Compound & Space group & Case & Functional & Result & experiment \\
\hline
TiMo2Ga & P4/mmm, No. 123 & - & PBEsol & lowest optical phonon at the zone centre (negative if imaginary) 175.0 cm⁻¹ & - \\
LaZn3Ga & I4mm, No. 107 & - & r2SCAN & resistivity at 300 K 16.9 μΩ cm & - \\
LiRuGa2 & Fm-3m & - & PET-OMat-S (machine-learned potential) & formation energy -0.34 eV per atom & - \\
LaNiAl & C2/m & - & PBEsol+DMFT & largest lasting moment of a d shell in the paramagnet 0.034 μB; largest instantaneous moment of a d shell 0.990 μB; mass enhancement of the quasiparticles 1.091 & - \\
Li2HfZn2In & I4/mmm & - & r²SCAN+SOC & volume 16.7 Å³ per atom & - \\
YScCS & R3m, No. 160 & - & HSE12s & computed smallest direct gap 1.012 eV & - \\
Ca3As2 (calcium arsenide) & P-3m1, No. 164 & - & B3PW91 & computed band gap 1.86 eV & - \\
MgW2Si2 & P4/mbm, No. 127 & - & PET-OMat-S (machine-learned potential) & bulk modulus 173 GPa & - \\
Pb3Ge5 & Amm2, No. 38 & +2.25% biaxial strain in the (010) plane & HSE06 & density of states within about 0.2 eV of the Fermi level 0.159 states/eV per atom; energy relative to the unstrained cell 7.256 meV/atom; mean in-plane stress, positive in tension 1.760 GPa & - \\
In5GaAl2O12 & P1, No. 1 & +3% biaxial strain in the (100) plane, other dimensions held & DD-r²SCANH & computed smallest direct gap 4.255 eV & - \\
La3YO & Pm-3m, No. 221 & - & HSE06 & lowest optical phonon at the zone centre (negative if imaginary) 95.19 cm⁻¹ & - \\
LaAsTe & P4/nmm & - & HSE06 & volume 28.2 Å³ per atom & LaAsTe (Pnma): volume 28.05 Å³/atom (153 K, diffraction) \\